Computed values

Crystal  Symmetry  System  Functional  Remark  Result  experiment
ReO3-type WO3  -  (001) biaxial strain, ε = +0.5%  PBE0@PBE  -  calculated smallest direct gap 3.777 eV  unstrained WO3 (P21/c): smallest direct gap 3.5 eV (direct optical gap, photoelectrochemical)
ReCrO4  Immm  -  GGA-PBEsol  -  density of states within about 0.4 eV of the Fermi level 0.341 states/eV per atom; spin polarisation near the Fermi level -10.33 %; largest spin moment on one atom 2.718 μB  ReCrO4 (C2/m): ordered moment 1.91 μB (for Cr, 2 K, neutron powder diffraction)
ordered GeHf0.5Ti0.5O3  Fm-3m  -  GGA-PBE  -  mean electron effective mass 0.27 m_e  -
GdYPt2Sn2  R3m  -  PET-OMat-S (machine-learned potential)  without LO-TO splitting  highest zone-center phonon frequency 150 cm-1  -
ordered YIn0.5Ga0.5O3  P-6m2  pressurized to 16 GPa  MACE-MPA-0 (machine-learned potential)  -  volume 12.6 Å³/atom  -
FeTaS2Te2  P-6m2  -  SCAN  -  net magnetic moment 0.45 μB/atom  -
Ba4Ti2PtO10  Cmce  +3% uniaxial strain along [010]  GGA-PBEsol  -  longest distance from O to its first shell of neighbours 2.034 Å; mean transverse strain -0.920 %  -
cubic BaTiO3  Pm-3m  -  GW (G0W0 from PBE)  -  calculated band gap 3.03 eV  band gap 3.41 eV (thermal gap from high-temperature equilibrium conductivity (above 600 C), conductivity minimum vs PO2)
Ti4C3N  Pm-3m  +3% strain applied along the [001] axis  GGA-PBEsol  -  density of states within about 0.2 eV of the Fermi level 0.225 states/eV per atom; energy relative to the unstrained cell 12.88 meV/atom; uniaxial stress, positive in tension 13.50 GPa  -
LuVHg  Fmm2  (010) biaxial strain, ε = -3%  GGA-PBE  -  calculated band gap 0.00 eV  -
MgTiO3  C2/m  (001) biaxial strain, ε = +2%  GGA-PBEsol  -  energy relative to the unstrained cell 6.673 meV/atom; mean in-plane stress, positive in tension 5.059 GPa  -
InAlTe3  P63/mmc  -  GGA-PBE  -  lattice constant a 4.598 Å; lattice constant c 17.62 Å; density 5.399 g/cm³; mean distance to the nearest neighbour 2.814 Å; shortest distance from Al to its first shell of neighbours 2.655 Å; longest distance from Al to its first shell of neighbours 2.838 Å  -
ordered Sc0.5Ga0.5N  P3m1  -  DFT-LDA  -  mean electron effective mass 0.22 m_e  -
Sn3GeSi2N8  Pm  -1.5% biaxial strain in the (001) plane  GGA-PBEsol  -  volume 13.3 Å³/atom  -
V2S5  P2/m  pressurized to 1.5 GPa  r²SCAN  doubtful: it includes the strain energy of another functional's geometry  enthalpy relative to the I4/mmm structure -175.2 meV/atom  -
HfWCSi  R3m  -  DFT-LDA  doubtful: it includes the strain energy of another functional's geometry  formation energy -0.37 eV/atom  -
W3Ag2  Fmmm  (100) biaxial strain, ε = +1.2%  EAM (force field)  -  energy relative to the unstrained cell 4.047 meV/atom; mean in-plane stress, positive in tension 3.168 GPa  -
BaZnNF  P4/nmm  -  GGA-PBE  -  elastic constant C33 140.9 GPa; elastic constant C44 13.56 GPa; Poisson's ratio (Hill average) 0.349; longitudinal speed of sound in a polycrystal 4.133 km/s; transverse speed of sound in a polycrystal 1.988 km/s; elastic Debye temperature 261.6 K  -
RuCo2PtAl4  Cmmm  -  SevenNet-0 (machine-learned potential)  -  formation energy -0.79 eV/atom  -
SnZrF6  -  2D slab, isotropic in-plane strain of -1%  HSE06@PBE  -  calculated band gap 6.43 eV  -
HfGeSiN4  I212121  -  GGA-PBEsol  -  volume 11.0 Å³/atom  -
W4Se5Te3  Cm  -  PBE+D3(BJ)  -  volume 21.6 Å³/atom  -
Fe3Co4Ni2Sn3  P-3m1  -  PET-OMat-S (machine-learned potential)  -  shear modulus (Hill average) 23.70 GPa; Young's modulus (Hill average) 67.51 GPa; elastic constant C11 219.4 GPa; elastic constant C12 124.3 GPa; elastic constant C13 105.4 GPa; elastic constant C33 225.5 GPa  -
ScSbSeTe2  -  2D slab, isotropic in-plane strain of +1%  SevenNet-0 (machine-learned potential)  -  lowest optical phonon at the zone centre (negative if imaginary) 35.84 cm⁻¹  -